Simulation summary

| formula | space group | case | theory | calculated band gap [eV] | measured |
|---|---|---|---|---|---|
| Ga5H9 | I4mm | at 1 GPa | TASK | 3.11 | - |
| Al4FeCo3 | P4/mmm | - | TASK | 0.00 | - |
| AgH4C2N3Se2 | P21/c | on the lattice of AgH4C2N3S2 | HSE06+D3(BJ) | 3.02 | - |
| C | C2/m | -0.5% uniaxial strain along [100] | vdW-DF2 | 3.71 | unstrained C (diamond, Fd-3m): band gap = 5.5 eV |
| Sc3InAl2N6 | Amm2 | - | HSE | 1.77 | - |
| 4H-ZnS | - | +2% uniaxial strain along [0001], other dimensions held | HSE06@PBE | 3.27 | unstrained ZnS (4H, P63mc): band gap = 3.85 eV |
| C8H8BrNO2 | P21 | +4.5% shear strain between [100] and [010] | DD-r2SCANH | 4.84 | - |
| Pt2ZrSe6 | C2/m | - | DFT-LDA | 0.44 | - |
| antifluorite Rb2O | Fm-3m | at 1 GPa | HSE | 2.77 | - |
| CdCu2SiS2Se2 | C2 | +0.75% shear strain between [100] and [010] | PBE0 | 2.56 | - |
| BiTiSrNaO6 | F-43m | on the lattice of NaSrZrBiO6 | HSE | 1.64 | - |
| NbHfSe2Te2 | Cm | - | MS-PBEl | 0.00 | - |
| Ca4PSe2Cl | I4/mmm | - | SCAN+rVV10 | 1.85 | - |
| Ti4Cu2Co | R-3m | - | HSE | 0.00 | - |
| NbRu2Li | Fm-3m | - | HSE12 | 0.00 | - |
| PtDySb | I-4m2 | +2% uniaxial strain along [001] | GGA-PBEsol | 0.00 | - |
| GaIn4N5 | I4/m | - | LAK | 1.04 | Ga0.2In0.8N (alloy, P63mc): band gap = 0.98 eV (film, 10 K, photoluminescence) |
| Hg4CdSeTe4 | Imm2 | - | rev-vdW-DF2 | 0.00 | - |
| Cd5S3SeTe | R3m | - | HSE | 0.00 | - |
| Zn2Pb2SrBaN4 | Amm2 | - | HSE | 0.96 | - |
| BiAgSiSe4 | I-4 | - | PBE0 | 2.17 | - |
| PdCsO6I | P312 | - | GGA-PBEsol | 1.65 | - |
| Sn3Hf2S4Se6 | P3m1 | -0.75% biaxial strain in the (0001) plane | HSE06+D3(BJ) | 1.05 | - |
| Zn4CdSSe4 | I-4m2 | - | r²SCAN | 1.67 | - |
| K2SCl4I2 | I4/mmm | - | GGA-PBEsol | 0.97 | - |
| W2S3I2Br2 | P1 | - | HSE | 0.00 | - |
| WTa2Ge2 | P4/mbm | +1.5% biaxial strain in the (001) plane | HSE | 0.00 | - |
| C4H5N3O2 | P1 | +1% uniaxial strain along [010] | DD-r2SCANH | 5.05 | - |
| MnCoPt2Ni2 | P2 | - | GGA-PBEsol | 0.00 | - |
| PbZnTe2 | R3m | +1% biaxial strain in the (0001) plane | HSE06+D3 | 1.07 | - |
| SnHfSeTe3 | Pm | - | HSE | 0.00 | - |
| CeCo2Si2 | I4/mmm | - | MS2 | 0.00 | band gap = 0 eV (a metal, no gap) |